Computed values

GGA-PBE gives Mg3SeTe2 in P63mc a volume of 31.8 Å³ per atom.

PET-MAD-S 1.6 (machine-learned potential) gives Ga₂AlAsSb₂ in I4̄m2 a formation energy of 0.07 eV per atom.

PET-MAD-S 1.6 (machine-learned potential) gives a 2D form of ordered TiSnS₃.₅Se₀.₅ (uniaxial strain εxx = +0.8%, x ∥ shortest lattice vector) an energy relative to the unstrained cell of 0.498 meV/atom and a uniaxial stress, positive in tension of 0.534 N/m.

PET-MAD-S 1.6 (machine-learned potential) gives Ga₄Al₂P₅As in Pmm2 a formation energy of -0.57 eV per atom.

DFT-LDA predicts that ordered Hg₀.₅Zn₀.₅S in P3m1 has a formation energy of -0.67 eV per atom.

optB88-vdW predicts that zincblende GaN (remark: without LO-TO splitting) has a highest zone-center phonon of 526 cm⁻¹. As measured, GaN (F-43m) has a highest zone-centre phonon of 552 cm⁻¹.

GGA-PBE predicts that Na₂AlBZrO₆ in R3m (remark: without LO-TO splitting) has a highest zone-center phonon of 1117 cm⁻¹.

DFT-LDA predicts that HfPtTe4 in P2/m has a density of states at the Fermi level of 0.385 states/eV per atom.